{"compound": "Cd5Cu intermetallic", "space_group": "No. 123", "method": "GGA-PBEsol", "remark": "without LO-TO splitting", "highest phonon wavenumber at q = 0 (without LO–TO splitting) [cm-1]": 158}
{"compound": "CdHg2In3Sb3O3", "space_group": "No. 8", "method": "r²SCAN", "remark": "without LO-TO splitting", "highest phonon wavenumber at q = 0 (without LO–TO splitting) [cm-1]": 601}
{"compound": "ZrNbW2Ge2 (zirconium niobium tungsten germanide)", "space_group": "No. 99", "method": "HSEsol", "remark": "without LO-TO splitting", "highest phonon wavenumber at q = 0 (without LO–TO splitting) [cm-1]": 272}
{"compound": "Zr2S (zirconium sulfide)", "space_group": "No. 194", "system": "uniaxial strain ∥ [0001]: +1.5%, transverse dimensions constant", "method": "GGA-PBEsol", "remark": "without LO-TO splitting", "highest phonon wavenumber at q = 0 (without LO–TO splitting) [cm-1]": 318}
{"compound": "Hg4ZnS5", "space_group": "I-4m2", "system": "+1% uniaxial strain along [100]", "method": "Stillinger-Weber (force field)", "remark": "without LO-TO splitting", "highest phonon wavenumber at q = 0 (without LO–TO splitting) [cm-1]": 428}
{"compound": "ZrIrCuAl intermetallic", "space_group": "No. 216", "method": "r²SCAN", "remark": "without LO-TO splitting", "highest phonon wavenumber at q = 0 (without LO–TO splitting) [cm-1]": 267}
{"compound": "Cd3HgTe4", "space_group": "R3m", "method": "r²SCAN", "remark": "without LO-TO splitting", "highest phonon wavenumber at q = 0 (without LO–TO splitting) [cm-1]": 154}
{"compound": "Ti4ZnCoN2 (titanium zinc cobalt nitride)", "space_group": "No. 38", "system": "-2.4% (010) biaxial strain", "method": "GGA-PBEsol", "remark": "without LO-TO splitting", "highest phonon wavenumber at q = 0 (without LO–TO splitting) [cm-1]": 686}
{"compound": "PtFe3 intermetallic", "space_group": "No. 166", "method": "r²SCAN", "remark": "without LO-TO splitting", "highest phonon wavenumber at q = 0 (without LO–TO splitting) [cm-1]": 275}
{"compound": "SiGe9", "space_group": "I-4m2", "system": "+0.8% uniaxial strain along [110]", "method": "LDA", "remark": "without LO-TO splitting", "highest phonon wavenumber at q = 0 (without LO–TO splitting) [cm-1]": 399}
{"compound": "BSi2As", "space_group": "No. 122", "system": "+1% biaxial strain in (100), no Poisson relaxation", "method": "LDA", "remark": "without LO-TO splitting", "highest phonon wavenumber at q = 0 (without LO–TO splitting) [cm-1]": 735}
{"compound": "Ba2In2O5", "space_group": "Ima2", "system": "+1.2% uniaxial strain along [100]", "method": "GGA-PBEsol", "remark": "without LO-TO splitting", "highest phonon wavenumber at q = 0 (without LO–TO splitting) [cm-1]": 636}
{"compound": "TiNbSe4 (titanium niobium selenide)", "space_group": "No. 10", "method": "r2SCAN+D3(BJ)", "remark": "without LO-TO splitting", "highest phonon wavenumber at q = 0 (without LO–TO splitting) [cm-1]": 315}
{"compound": "AuPN2", "space_group": "No. 122", "method": "GGA-PBEsol", "remark": "without LO-TO splitting", "highest phonon wavenumber at q = 0 (without LO–TO splitting) [cm-1]": 1048}
{"compound": "orthorhombic chromium monoboride", "system": "shear strain of +1.2% between the [100] and [010] directions", "method": "GGA-PBEsol", "remark": "without LO-TO splitting", "highest phonon wavenumber at q = 0 (without LO–TO splitting) [cm-1]": 838}
{"compound": "calcium oxide (CaO)", "space_group": "No. 194", "method": "LDA", "remark": "without LO-TO splitting", "highest phonon wavenumber at q = 0 (without LO–TO splitting) [cm-1]": 399, "measured": "CaO (Fm-3m): highest zone-centre phonon 311 cm⁻¹"}